Calculated properties

Within r²SCAN, YLuSi2O7 (space group #5) is found to have a calculated largest energy gap near the Fermi level of 5.425 eV and a calculated energy gap between occupied and unoccupied states of 5.425 eV. Neutral interstitial Se in ZrSn3S3Se5 (space group #6) (periodic cell with 24 atoms) was studied in rSCAN, where its calculated largest energy gap near the Fermi level equals 0.702 eV and its calculated energy gap between occupied and unoccupied states equals 0.702 eV. Experimentally, SnSSe (alloy, P-3m1) has a band gap of 1.59 eV (nanostructure, diffuse reflectance). Within PBE+D3(BJ), a P-for-S substitution in Janus SnSSe (1 out of 9) is found to have a calculated largest energy gap near the Fermi level of 0.345 eV and a calculated energy gap between occupied and unoccupied states of 0.000 eV. Hg substituting for Al (site 4 of 5) in In3Al5P8 (space group Cm) (1 in 10) was studied in PBE+D3(BJ), where its calculated largest energy gap near the Fermi level equals 1.241 eV and its calculated energy gap between occupied and unoccupied states equals 0.000 eV. Sr substituting for Ba (site 2 of 2) in Ba3Zr2HfO9 (space group P-3m1) (1 in 6) was studied in revPBE (remark: doubtful), where its calculated largest energy gap near the Fermi level equals 3.249 eV. F substituting for O in Li2CuO2 (space group Immm) (10% F) was studied in PBE0 (remark: doubtful), where its calculated largest energy gap near the Fermi level equals 1.612 eV. Within HSE06@PBE, InAlSb2 (space group #160) is found to have a calculated largest energy gap near the Fermi level of 0.875 eV and a calculated energy gap between occupied and unoccupied states of 0.875 eV. W2S3Se (space group #156) was studied in vdW-DF2, where its calculated largest energy gap near the Fermi level equals 0.869 eV and its calculated energy gap between occupied and unoccupied states equals 0.869 eV.